Computed values

BBr3Cl2Sc4 (C2/m), (010) surface, film thickness 3.6 Å; GGA-PBEsol; computed smallest direct gap 0.215 eV
PtS2Se2Sn (Cm), atomically thin sheet, number of layers: 1; HISS; computed smallest direct gap 2.484 eV
Cs2H2S4Th (P-1), (110) surface, film thickness 9.8 Å; HSE12s; computed smallest direct gap 3.578 eV
Pb2SSe (P4/nmm), (101) surface, 12.3 Å film; HSE; computed smallest direct gap 1.317 eV; vs observed: bulk PbS0.5Se0.5 (alloy, Fm-3m): band gap 0.33 eV (300 K)
AgAsO3 (C2/m); DFT-LDA (remark: doubtful: the gap is so narrow that the bands may be crossed or inverted); computed smallest direct gap 0.077 eV
Ba2HIO (C2/m), (100) surface, film thickness 18.2 Å; DFT-LDA; computed smallest direct gap 3.111 eV
CdInSbSe, (11-20) thin film, ca. 9 Å thick, in the ordered crystal's own setting, outermost Sb sites occupied by Bi; HISS+SOC; computed smallest direct gap 1.652 eV
Al2AsIn3N4 (R3m), (11-20) surface, film thickness 3.5 Å; HSEsol; computed smallest direct gap 2.518 eV
AlAsB2P2 (C2), (100) surface, film thickness 10.3 Å; HSE; computed smallest direct gap 1.222 eV
CaP4 (P2_1/c); HISS; computed smallest direct gap 2.059 eV; hole mass (harmonic mean over directions) 0.625 m_e
Bi2MgO4 (C2/m), (010) surface, film thickness 8.4 Å; DFT-LDA; computed smallest direct gap 2.267 eV
IKO6Pt (P312), (11-20) surface, film thickness 10.4 Å; r2SCAN+D3(BJ)-ATM; computed smallest direct gap 1.156 eV
MgO4Zn3 (I4/mmm), (100) surface, film thickness 8.5 Å; HSE; computed smallest direct gap 3.196 eV; vs observed: MgO4Zn3 (alloy, P63mc): band gap 3.83 eV (film, optical absorption)
Pt4S3Se3Te2 (Cm), atomically thin sheet, number of layers: 1; HSE06+D3(BJ); computed smallest direct gap 0.838 eV
SeSr3Te2 (Immm), (001) surface, film thickness 13.8 Å; HSE; computed smallest direct gap 2.362 eV
Po3Ra (P4/mbm), (100) surface, film thickness 4.1 Å; HSE; computed smallest direct gap 1.293 eV
Pt2STe3 (C2/m), atomically thin sheet, number of layers: 1; r2SCAN+D3(BJ)-ATM+SOC; computed smallest direct gap 0.563 eV
PtSe2Br2 (C2/m), sheet, 2 layers; optB88-vdW; computed smallest direct gap 1.065 eV
CoSeBr (C2/m), sheet, 4 layers; HSE; computed smallest direct gap 2.059 eV
Al4As3InP2 (Imm2), (100) surface, film thickness 8.0 Å; TASK; computed smallest direct gap 2.187 eV
MgYAlGe2 (P3m1), (11-20) surface, 8.5 Å film; HISS; computed smallest direct gap 0.879 eV
Cl2LiRb (P4/nmm), (100) surface, film thickness 11.8 Å; HSE; computed smallest direct gap 6.138 eV
La2Ti2O7 (lanthanum dititanate), (110) thin film, film thickness ~12 Å, plane indexed on the ordered lattice; HISS; computed smallest direct gap 6.184 eV
AgBiOSe (P4/nmm), (101) surface, film thickness 11.0 Å; HSE; computed smallest direct gap 1.002 eV